First-principles data

We ran HSE06 hybrid DFT on Ni7PtGa16S32 (Cm) and found that its calculated electronic band gap is 1.26 eV.
We ran HSE06 hybrid DFT on MgIn₂GeSb₄ (I4̄2m) and found that its calculated electronic band gap is 0.70 eV.
We ran r2SCAN+rVV10 on AgSbSe₂ (P4/mmm) and found that its calculated electronic band gap is 0.00 eV. Measurements on AgSbSe2 (Fm-3m) find a band gap of 0.58 eV (298 K).
When Hf₃Nb₄N₈ (P6₃/mmc) is calculated with HSE06 hybrid DFT, the calculated electronic band gap is 0.17 eV.
We ran r2SCAN+rVV10 on NaTl₄In₅Se₁₀ (I4/mcm) and found that its calculated electronic band gap is 1.14 eV.
We ran HSE06 hybrid DFT on Ba₃GeO (Pnma) and found that its calculated electronic band gap is 0.58 eV. Experimentally, it has an optical gap of 0.58 eV (at an unstated temperature, by diffuse reflectance, on a polycrystal).
When YAlBr₆ (P1̄) is calculated with HSE06 hybrid DFT, the calculated electronic band gap is 4.34 eV.
We ran HSE06 hybrid DFT on NaLi₃CaGd₄Mg₃Si₄O₁₆F₈ (C2) and found that its calculated electronic band gap is 5.88 eV.
When TaBO4 (I41/a) is calculated with DD-RSH-CAM with spin-orbit coupling, the calculated electronic band gap is 5.50 eV.
When 4H-InN is calculated with HSE06 hybrid DFT, the calculated electronic band gap is 0.60 eV. Measurements on InN (phase not stated) find a band gap of 0.7 eV (298 K, low doping, approximate).
We ran HSE06 hybrid DFT on Hf3N4 (I-43d) and found that its calculated electronic band gap is 2.90 eV. As measured, Hf3N4 (cubic (c-Hf3N4), I-43d) has a band gap of 1.8 eV.
When LiTaMoO₆ (P4̄2₁m) is calculated with HSE06 hybrid DFT, the calculated electronic band gap is 3.83 eV.
When Pd₈GeTe (P4̄) is calculated with HSE06 hybrid DFT, the calculated electronic band gap is 0.00 eV.
We ran HSE06 hybrid DFT on Ag2GaBSe4 (I-4) and found that its calculated electronic band gap is 1.92 eV.
When V2W3O14 (R-3m) is calculated with r2SCAN+D4, the calculated electronic band gap is 1.58 eV.
We ran HSE06 hybrid DFT on SrO₂ (Immm) and found that its calculated electronic band gap is 4.25 eV.